Within r²SCAN, antiperovskite MgCo3C [Pm-3m] is found to have a volume of 11 Å³/atom.

As measured, K2P2Pd (Cmcm) has a volume of 26.05 Å³/atom (diffraction). Within r²SCAN, K2P2Pd [Cmcm, no. 63] is found to have a volume of 25 Å³/atom.

Within r2SCAN+rVV10, CsCl2F [P4/mmm] is found to have a volume of 29 Å³/atom.

When K2S2O7 (C2/c) is measured, the volume is 14.95 Å³/atom (diffraction). Within r²SCAN, K2S2O7 (potassium pyrosulfate) [Imm2, no. 44] is found to have a volume of 16 Å³/atom.

irarsite (AsIrS) [P2_13, no. 198] was studied in PBE, where its volume equals 17 Å³/atom.

When CaTiF6 (R-3m) is measured, the volume is 16.99 Å³/atom (diffraction). Within r2SCAN0, CaTiF6 (calcium hexafluorotitanate) [Fm-3m, no. 225] is found to have a volume of 17 Å³/atom.

EuRe4Si2 [Cmmm, no. 65] was studied in PBE, where its volume equals 17 Å³/atom.

LaTcRh2Ga2 [Cmmm] was studied in r²SCAN, where its volume equals 18 Å³/atom.

BO5Ti2 [C2/c, no. 15] was studied in PBE, where its volume equals 10 Å³/atom.

Ca3AsCl3 [Pm-3m] was studied in r2SCAN+rVV10, where its volume equals 27 Å³/atom.

Within r2SCAN+rVV10, CaICl (calcium chloride iodide) [P2_1/c, no. 14] is found to have a volume of 35 Å³/atom.

Within r2SCAN+rVV10, MoHg2P2S2 [P3m1] is found to have a volume of 21 Å³/atom.

NaRbS2Zn [C2/c, no. 15] was studied in HSEsol, where its volume equals 25 Å³/atom.

When Na2HgO2 (I4/mmm) is measured, the volume is 15.58 Å³/atom (diffraction). Within r2SCAN+rVV10, Na2HgO2 [I4/mmm] is found to have a volume of 15 Å³/atom.

AuBO2 [R32, no. 155] was studied in PBE, where its volume equals 35 Å³/atom.

Experiment gives WO3 (P4/ncc) a volume of 13.74 Å³/atom (diffraction). Within r2SCAN+rVV10, alpha-tungsten trioxide [P4/ncc, no. 130] is found to have a volume of 13 Å³/atom.